Crystal	Space group	System	Theory	Remark	Result	lab value
Fe2S3N	C2/m	C2/m order with 50% unlike pairs	BEEF-vdW	-	density of states within about 0.4 eV of the Fermi level 0.448 states/eV per atom	-
SbGa3N2P2	P3m1	on the lattice of SbAl3N2P2	r2SCAN+D4	-	density of states within about 0.2 eV of the Fermi level 0.180 states/eV per atom	-
RbY2TlSe4	P-6m2	-	rMS-RPBEl	-	hole mass (harmonic mean over directions) 0.805 m_e	-
Rb2PdF3Cl	Amm2	-	SevenNet-0 (machine-learned potential)	-	lowest optical phonon at the zone centre (negative if imaginary) 60.32 cm⁻¹	-
Ti4NiAg	P4/mmm	+1% biaxial strain in the (110) plane	rev-vdW-DF2	-	calculated band gap 0.00 eV	-
In4Al3NAs6	R3m	-	DFT (PBEsol)	-	formation energy -0.18 eV per atom	-
Pd2Ga3	P6_3/mmc	-	PET-OMat-S (machine-learned potential)	without LO-TO splitting	highest zone-center phonon 183 cm⁻¹	-
Be2HgZnTeSe3	Cm	+1.6% biaxial strain in the (001) plane	GLLB-SC	-	calculated band gap 1.21 eV	-
Fe5Al6	Immm	-	PBEsol+DMFT	-	calculated band gap 0.00 eV	-
K2Se5	C2/m	-	MACE-MPA-0 (machine-learned potential)	-	formation energy -0.58 eV per atom	-
Rb5AgAs2	R-3m	-	WC	-	lowest optical phonon at the zone centre (negative if imaginary) 39.48 cm⁻¹	-
C22H18B2	P2_1/c	at 8 GPa	r2SCAN+D3(BJ)	doubtful	hole mass (harmonic mean over directions) 1.996 m_e	-
SrCu2O4	I4_1/a	+2.4% shear strain between [110] and [001]	r2SCAN meta-GGA	doubtful: two programs disagree under PBEsol	hole mass (harmonic mean over directions) 5.613 m_e	-
MnFe3PtNi	Pm	-	LAK	-	magnetic moment 2.17 μB per atom	-
Ag2Cu7	Immm	-	MACE-MPA-0 (machine-learned potential)	-	lowest optical phonon at the zone centre (negative if imaginary) 55.04 cm⁻¹	-
KZn4As3	P4/mmm	-	MS1	-	volume 22.1 Å³ per atom	-
Ti2NbVO8F2	Cm	-	HSE06 hybrid DFT	-	density 3.197 g/cm³; mean distance to the nearest neighbour 1.803 Å; lattice constant a 8.891 Å; lattice constant b 6.704 Å; lattice constant c 8.269 Å; β of the conventional cell 121.3 °	-
AlAgF6	R-3	-1% uniaxial strain along [0001]	AM05	-	energy relative to the unstrained cell 0.151 meV/atom; uniaxial stress, positive in tension -0.446 GPa	-
moncheite (PtTe2)	-	+2% biaxial strain in the (0001) plane	r2SCAN meta-GGA	-	lattice constant a 4.128 Å; density 9.558 g/cm³; mean distance to the nearest neighbour 2.729 Å; shortest distance from Te to its first shell of neighbours 2.729 Å; longest distance from Te to its first shell of neighbours 2.729 Å; strain normal to the (0001) plane -3.241 %	unstrained PtTe2 (CdI2 type (C6), P-3m1): a = 4.01, c = 5.2 Å; unstrained PtTe2 (moncheite, P-3m1): density 10.16 g/cm³
HfPd2In	P4/mmm	+1.5% uniaxial strain along [100]	HSE06 hybrid DFT	-	volume 18.2 Å³ per atom	-
SrGeH6	Fm-3m	-	rev-vdW-DF2	-	bulk modulus 26 GPa	-
Pd8Ag	I4/mmm	+1.2% biaxial strain in the (001) plane	DFT (PBEsol)	-	volume 14.8 Å³ per atom	-
Al2B3N3Sb2	R3m	-	vdW-DF2	-	volume 14.2 Å³ per atom	-
Cu2Se	Pn-3m	-	HSE06 hybrid DFT	-	volume 24.1 Å³ per atom	Cu2Se (F-43m): volume 16.60 Å³/atom (diffraction)